Crystal & Space group & Case & lab value & Theory & Remark & Result \\
\hline
Mo$_3$Sb$_2$ & R$\bar{3}$m, rhombohedral & - & - & RPBE & - & mean density of states in a window of roughly ±0.2 eV centred on E$_F$ 0.750 states/eV per atom \\
diruthenium phosphide & Fm$\bar{3}$m, cubic & - & - & r2SCAN & without LO-TO splitting & highest phonon wavenumber at q = 0 (without LO–TO splitting) 358 1/cm \\
wurtzite aluminum antimonide & - & (0001)-plane biaxial strain: -4.5%, cell clamped out of plane & AlSb (F-43m): smallest direct gap 2.22 eV (single crystal, 300 K, p-type, electroreflectance) & GLLB-SC & - & computed lowest direct bandgap 2.341 eV \\
MgY & P$\bar{6}$m2, hexagonal & - & MgY (Pm-3m): volume 27.20 Å³/atom (diffraction) & MEAM (force field) & - & volume 28 A^3/atom \\
BaFeO3 & Pm-3m & +2.25% shear strain between [001] and [110] & - & WC & - & computed VBM–CBM gap 0.0 eV \\
NaMgVO4 & Cmcm & - & - & PET-OMat-S (machine-learned potential) & - & VRH shear modulus G 41.54 GPa; aggregate Young's modulus Y (VRH) 106.7 GPa; ν$_{VRH}$ 0.284; polycrystalline P-wave velocity 6.671 km/s; polycrystalline transverse sound velocity 3.664 km/s; θ$_D$ from the mean sound velocity 524.8 K \\
Mg2CdAsCl3 & P4/mmm & - & - & PET-OMAD-S (machine-learned potential) & - & volume 22 A^3/atom \\
Ge$_2$SeTe & P2$_1$/m, monoclinic & - & - & r2SCAN & - & computed lowest direct bandgap 0.382 eV \\